DFT results

Task: estimate the r²SCAN result for BaCaMg4Sb4 (Cmme).
Answer: ΔHf -0.79 eV/atom

Task: estimate the PBEsol result for Ta₃W₂CN₄ (P3m1, No. 156).
Answer: ΔHf -0.86 eV/atom

Q: What does PBEsol give for Sr2Ag4Si3 (I-4m2)?
A: The ΔHf is -0.29 eV/atom.

Task: estimate the SOGGA result for Cd₃Hg₃S₄Te₂ (P3m1, No. 156).
Answer: ΔHf -0.30 eV/atom

Task: estimate the HSE06 result for Pt₃Ir₂Al (Cmmm, No. 65).
Answer: ΔHf -0.33 eV/atom

Task: estimate the SevenNet-l3i5 (machine-learned potential) result for Al₅Sb₃Se₃ (Pmm2, No. 25).
Answer: ΔHf -0.44 eV/atom

Q: What does r²SCAN give for wurtzstannite Cu₂ZnSnS₄?
A: The ΔHf is -0.58 eV/atom.
Experimentally, Cu2ZnSnS4 (I-4) has a formation enthalpy of -467.6 kJ/mol, or -0.6058 eV/atom.

Task: estimate the r²SCAN result for Sr₂LuInTe₄ (Imma, No. 74) (C2/m atomic arrangement with 46% mixed pairs).
Answer: ΔHf -1.47 eV/atom

Q: What does r²SCAN give for CdS (P3m1, No. 156)?
A: The ΔHf is -0.83 eV/atom.
Measurements on CdS (P63mc) find a formation enthalpy of -0.746 eV/atom (298 K).

Q: What does PBEsol give for AgCu₂MnSe₄ (P1, No. 1)?
A: The ΔHf is -0.15 eV/atom.

Q: What does PET-OMat-S (machine-learned potential) give for MgCuNiIn (F-43m)?
A: The ΔHf is -0.15 eV/atom.

Task: estimate the SCAN+rVV10 result for ordered In₀.₆₂₅Ga₀.₃₇₅As (Pmm2, No. 25) (Pmm2 atomic arrangement with 38% mixed pairs) (remark: doubtful: it includes the strain energy of another functional's geometry).
Answer: ΔHf -0.30 eV/atom

Task: estimate the RPA@r2SCAN result for Pb₂GeO₄ (I4/mmm, No. 139).
Answer: ΔHf -1.43 eV/atom

Q: What does SevenNet-l3i5 (machine-learned potential) give for VZr₃S₇Se (P3m1, No. 156) (remark: doubtful: it includes the strain energy of another functional's geometry)?
A: The ΔHf is -1.26 eV/atom.

Task: estimate the r²SCAN result for Pt₂Si (Fm-3m, No. 225).
Answer: ΔHf -0.75 eV/atom
When Pt2Si (I4/mmm) is measured, the formation enthalpy is -213.4 kJ/mol.

Task: estimate the PET-OMat-S+D3(BJ) (machine-learned potential) result for BiInS₃ (R3m, No. 160).
Answer: ΔHf -0.56 eV/atom